Simulation summary

According to r²SCAN, Nb4V2C3 in P31m has an average volume per atom of 13.1 Å3/atom.

At the vdW-DF level, Ag2CaPbBr6 in R3 shows a softest optical mode frequency at q = 0 (negative if unstable) of 30.38 cm⁻¹.

According to GGA-PBEsol, BaPO<sub>3</sub> in R3m, rhombohedral has an enthalpy of formation of -2.33 eV per atom.

At the GW (G₀W₀@r2SCAN) level, ScAgO<sub>2</sub> in P6<sub>3</sub>/mmc, hexagonal (under 8 GPa pressure) shows a calculated bandgap of 3.74 eV. In experiments on ScAgO2 (R-3m) at ambient pressure, the optical gap is 3.8 eV (powder, diffuse reflectance).

At the SCAN level, Ca2ZnGa in Fm-3m shows an average volume per atom of 24.2 Å3/atom.

According to SevenNet-l3i5 (machine-learned potential), NbPdSi in I4mm, tetragonal has an average volume per atom of 15.8 Å3/atom.

According to HISS, ordered Al<sub>0.5</sub>In<sub>0.25</sub>Ga<sub>0.25</sub>Te<sub>0.5</sub>Se<sub>0.25</sub>S<sub>0.25</sub> in Cm, monoclinic has a calculated bandgap of 2.02 eV.

At the TM level, ordered Sn<sub>0.5</sub>Ge<sub>0.5</sub> in F-43m, cubic (ε<sub>biax</sub> = +4.5% in the (001) plane) (remark: doubtful: the differences between the cells may be largely numerical noise or rounding) shows a ⟨σ<sub>∥</sub>⟩ (tension positive) of 3.171 GPa.

At the r²SCAN level, ordered MgS<sub>0.4</sub>Te<sub>0.6</sub> in I-4m2, tetragonal (applied [110]–[001] shear of +3.6%) shows a calculated smallest valence-to-conduction band gap at the same k-point of 2.875 eV.

According to PET-OMat-S (machine-learned potential), Sr<sub>2</sub>MnSeO<sub>6</sub> in I4/m, tetragonal (using the Sr<sub>2</sub>MnTeO<sub>6</sub> cell parameters) (remark: without LO-TO splitting) has a highest-frequency Γ mode without LO–TO splitting of 576 cm⁻¹.

At the PET-OMat-S (machine-learned potential) level, TaW<sub>3</sub>Mo<sub>4</sub> in Pmmm, orthorhombic (ε<sub>biax</sub> = -0.75% in the (100) plane) shows an E<sub>strained</sub> − E<sub>unstrained</sub> of 2.839 meV per atom and a ⟨σ<sub>∥</sub>⟩ (tension positive) of -3.808 GPa.

According to vdW-DF2, BaZnGa<sub>3</sub> in I-4m2, tetragonal has an average volume per atom of 26.2 Å3/atom.

According to MACE-MPA-0 (machine-learned potential), Rh<sub>3</sub>CuAl<sub>4</sub> in P4/mmm, tetragonal has a bulk modulus K of 178 GPa.

At the r²SCAN level, ordered NaSn<sub>0.5</sub>Ge<sub>0.5</sub>Br<sub>3</sub> in R3, rhombohedral (remark: doubtful: the cell's symmetry or starting geometry may have kept it from a lower structure) shows a m<sub>e</sub>* of 0.65 mₑ.

At the TASK level, ordered AlAs<sub>0.2</sub>Sb<sub>0.8</sub> in R3m, rhombohedral shows a m<sub>e</sub>* of 0.20 mₑ.

According to r²SCAN, Pt2Mo-type MoNi<sub>2</sub> has a maximum first-shell Mo–neighbour separation r<sub>max</sub> of 2.596 Å.

According to HSE, CV2 in P-3m1 (-2.4% uniaxial strain along [11-20]) (remark: doubtful) has an average Fermi velocity of 3.191 10⁵ m/s.

At the v2-sregTM level, Cu<sub>6</sub>TaVTe<sub>8</sub> in P-4m2, tetragonal shows a hole conductivity effective mass (directional harmonic mean) of 0.436 mₑ.

At the HSE level, CaBe2N2 in I4/mcm shows a calculated bandgap of 3.67 eV.

At the GAM level, ordered ZnSe<sub>0.5</sub>Te<sub>0.5</sub> in P3m1, trigonal shows a hole conductivity effective mass (directional harmonic mean) of 0.239 mₑ, an isotropic shear modulus μ (Hill approximation) of 22.26 GPa, an E<sub>VRH</sub> of 56.22 GPa, a C<sub>11</sub> of 70.57 GPa and a C<sub>12</sub> of 27.35 GPa.

According to r²SCAN, NiAu<sub>2</sub>CuSn<sub>2</sub> in Immm, orthorhombic has an a-axis lattice constant of 3.951 Å, a lattice parameter b of 4.202 Å, a c-axis length of 12.73 Å, a mass density of 11.84 g/cc, a nearest-neighbor distance averaged over all atoms of 2.673 Å and a min. Au–1NN distance of 2.621 Å.

At the HSE level, YHfAl in P4/nmm, tetragonal shows an electronic density of states near the Fermi level (within about 0.2 eV) of 0.653 states/eV per atom.

At the SevenNet-0 (machine-learned potential) level, CoPt<sub>3</sub> in Pm-3m, cubic shows a softest optical mode frequency at q = 0 (negative if unstable) of 68.68 cm⁻¹.

According to r²SCAN, Sb<sub>6</sub>WO<sub>12</sub> in R-3, rhombohedral has an enthalpy of formation of -1.57 eV per atom.